Computed values

crystal, symmetry, case, lab value, functional, remark, result
FeB-type titanium monosilicide, "Pnma, #62", -, -, DFT-PBEsol, without LO-TO splitting, highest zone-center phonon 465 cm⁻¹
BeZnSeTe, P3m1, -, -, PET-OMat-S+D3(BJ) (machine-learned potential), -, formation energy -0.50 eV per atom
zinc-blende ZnTe, -, -, volume 28.22 Å³/atom (diffraction), DFT (LDA), -, volume 26.6 Å³ per atom
rock-salt potassium fluoride, -, under 3 GPa, KF (Fm-3m) at ambient pressure: band gap 10.9 eV, DFT (LDA), -, calculated smallest direct gap 6.435 eV
LaLiGe, P63mc, -, -, PET-OMAD-S (machine-learned potential), -, bulk modulus 50 GPa
MoGeSi, "Fdd2, #43", -, -, DFT-r2SCAN, -, formation energy -0.16 eV per atom
CsCl-type LaMg, -, -, -, DFT-PBEsol, -, "elastic constant C44 38.65 GPa; Drude plasma energy (mean over directions) 3.810 eV; resistivity times mean free path, ρλ (mean over directions) 14.47 10⁻¹⁶ Ω m²; Poisson's ratio (Hill average) 0.261"
RuWTa2, "P4/mmm, #123", -, -, DFT-r2SCAN, -, density of states within about 0.2 eV of the Fermi level 0.364 states/eV per atom; shear modulus (Hill average) 110.1 GPa; Young's modulus (Hill average) 290.2 GPa; elastic constant C11 447.9 GPa; elastic constant C12 191.9 GPa; elastic constant C13 164.2 GPa
B2NP, P3m1, +0.75% biaxial strain in the (0001) plane, -, DFT-PBEsol, doubtful: the gap is so narrow that the bands may be inverted, electron effective mass 0.41 electron masses
cubic aluminium arsenide, -, [111] axis strained uniaxially by +0.5%, "unstrained AlAs (F-43m): a = 5.662 Å; unstrained AlAs (cubic, F-43m): density 3.76 g/cm³ (300 K)", DFT-PBEsol, -, lattice constant a 5.679 Å; density 3.695 g/cm³; mean distance to the nearest neighbour 2.458 Å; shortest distance from As to its first shell of neighbours 2.458 Å; longest distance from As to its first shell of neighbours 2.463 Å; mean transverse strain -0.106 %
ZrHfC2, "P4/mmm, #123", -, -, DFT-PBEsol, -, density 9.779 g/cm³; mean distance to the nearest neighbour 2.319 Å; mean distance from Zr to its 6 nearest neighbours 2.319 Å; mean distance from Hf to its 6 nearest neighbours 2.319 Å
strontiofluorite (strontium difluoride), -, under biaxial strain of +0.75% in the (110) plane, -, DFT-r2SCAN, -, electron effective mass 0.52 electron masses
MoSi2-type PdTi2, "I4/mmm, #139", -, -, DFT-PBEsol, -, "density of states within about 0.2 eV of the Fermi level 0.620 states/eV per atom; mean Fermi velocity 4.230 10⁵ m/s; Drude plasma energy (mean over directions) 4.522 eV; Drude plasma energy (in the basal plane) 4.756 eV; Drude plasma energy (along c) 4.013 eV; resistivity times mean free path, ρλ (mean over directions) 11.18 10⁻¹⁶ Ω m²"
SiGe, "P-3m1, #164", [0001] axis strained uniaxially by +2.4%, -, DFT-r2SCAN, -, lattice constant a 3.896 Å; lattice constant c 6.615 Å; density 3.847 g/cm³; mean distance to the nearest neighbour 2.407 Å; shortest distance from Ge to its first shell of neighbours 2.428 Å; longest distance from Ge to its first shell of neighbours 2.453 Å
Ta (elemental tantalum), "Im-3m, #229", "(001) in-plane biaxial strain of +3%, no out-of-plane cell relaxation", -, DFT-PBEsol, -, "resistivity times mean free path, ρλ (in the basal plane) 4.495 10⁻¹⁶ Ω m²; resistivity times mean free path, ρλ (along c) 4.180 10⁻¹⁶ Ω m²; energy relative to the unstrained cell 41.33 meV/atom; mean in-plane stress, positive in tension 11.75 GPa"
B2 CuSc, -, -, -, DFT-r2SCAN, -, electron-phonon coupling constant λ 0.475; electrons' mean free path at 300 K 4.435 nm
B2 LuIr, Pm-3m, -, -, DFT-PBEsol, without LO-TO splitting, highest zone-center phonon 133 cm⁻¹
MoTaN2, "Pmm2, #25", -, -, PET-OMat-S (machine-learned potential), -, volume 10.6 Å³ per atom
hexagonal tungsten monocarbide, "P-6m2, #187", -, -, AM05, -, density of states within about 0.2 eV of the Fermi level 0.146 states/eV per atom
Nb6SnSb, Pm-3, -, -, DFT-PBEsol, -, density 9.177 g/cm³; mean distance to the nearest neighbour 2.680 Å; lattice constant a 5.246 Å; mean distance from Sn to its 12 nearest neighbours 2.939 Å; mean distance from Sb to its 12 nearest neighbours 2.926 Å
L12 Pt3Ag, -, -, -, TPSS, -, density of states within about 0.2 eV of the Fermi level 0.896 states/eV per atom; mean Fermi velocity 3.968 10⁵ m/s
Al3AsSb2, I-4m2, -, -, PW91, -, electron effective mass 0.10 electron masses
antifluorite dirubidium telluride, -, -, -, r²SCAN+D4, -, electron effective mass 0.32 electron masses
GaBP2, P-4m2, -, -, r²SCAN+D3(BJ), -, volume 15.7 Å³ per atom
TiAl3-type Pd3Tl, -, -, -, DFT-PBE, -, density of states within about 0.2 eV of the Fermi level 0.415 states/eV per atom; mean Fermi velocity 6.358 10⁵ m/s
B20 PtAl, P213, at 6 GPa, -, PET-OMat-S (machine-learned potential), -, volume 14.4 Å³ per atom
Cu3Al, "P-6m2, #187", -, -, DFT-PBE, -, volume 12.7 Å³ per atom
NaNCO, "R3m, #160", under biaxial strain of +0.5% in the (0001) plane, -, DFT (LDA), -, calculated smallest direct gap 4.477 eV
Ti (titanium), "P6/mmm, #191", [1-100] axis strained uniaxially by -1%, unstrained Ti (P63/mmc): volume 17.66 Å³/atom (diffraction), EAM (force field), -, volume 18.0 Å³ per atom
CdK4Sb2, "R-3m, #166", -, -, DFT (LDA), -, lowest optical phonon at the zone centre (negative if imaginary) 24.34 cm⁻¹
half-Heusler lithium zinc phosphide, -, [001] axis strained uniaxially by -0.5%, unstrained LiZnP (F-43m): band gap 2.04 eV (optical measurement at room temperature), GW (G0W0@PBEsol), -, calculated band gap 1.73 eV
CaZn2Sb2, P-3m1, -2% biaxial strain in the (0001) plane, -, DFT-r2SCAN, -, strain normal to the (0001) plane 1.233 %